| crystal | symmetry | system | measured | functional | volume [Å3/atom] |
|---|---|---|---|---|---|
| trigonal AsIn4PSb2 | #156 | (0001) biaxial strain, ε = -2.25% | - | GGA-PBEsol | 29 |
| trigonal CuHfN2 | #156 | [0001] axis strained uniaxially by -1.5% | - | DFT-LDA | 11 |
| rhombohedral AlBi3O6 | #146 | - | - | SevenNet-0 (machine-learned potential) | 14 |
| orthorhombic Si3Sn | #42 | (010) biaxial strain, ε = -0.75% | - | GFN1-xTB (tight binding) | 25 |
| Al12Sb3PAs8 | Cm | +1.5% biaxial strain in the (001) plane | - | PET-OMAD-S (machine-learned potential) | 25 |
| wurtzite SZn | - | (0001) biaxial strain, ε = -2.4% | unstrained SZn (P63mc): volume = 19.81 Å³/atom (diffraction) | PET-OMat-S (machine-learned potential) | 20 |
| tetragonal BaTiO3 | P4mm | +0.8% biaxial strain in the (100) plane | unstrained BaTiO3 (P4mm): volume = 12.86 Å³/atom (diffraction) | PET-OMAD-S (machine-learned potential) | 13 |
| trigonal Mg2O3Zn | #164 | [0001] axis strained uniaxially by -2.4% | - | RPBE+D4 | 9 |
| orthorhombic CoFePt2 | #47 | - | - | MACE-MPA-0 (machine-learned potential) | 14 |
| trigonal HfS6Zr2 | #164 | - | - | MACE-MPA-0 (machine-learned potential) | 18 |
| Hf3Zr2C4N | Cm | -2% biaxial strain in the (100) plane | - | GGA-PBEsol | 12 |
| 3R-S2W | #160 | [11-20] axis strained uniaxially by -0.8% | unstrained S2W (R3m): volume = 17.74 Å³/atom (diffraction) | PBE+D3(BJ) | 17 |
| tetragonal H6LiPbTi | #119 | - | - | PET-OMat-S (machine-learned potential) | 12 |
| trigonal CGe2Si9 | #156 | - | - | PBE+D3 | 19 |
| tetragonal AgI | P4/nmm | - | AgI (P6mm): volume = 34.45 Å³/atom (diffraction) | PBE+D3(BJ) | 30 |
| tetragonal Se4TiZr | #115 | P = 4.5 GPa | Se4TiZr (P2/m) at ambient pressure: volume = 23.13 Å³/atom (diffraction) | GGA-PBEsol | 21 |